First-principles data

Compound  Space group  Theory  Volume [Å³ per atom]  experiment
Cu(ClO4)2·8H2O  P21/c  r²SCAN+rVV10  9.4  volume = 9.87 Å³/atom (273 K, diffraction)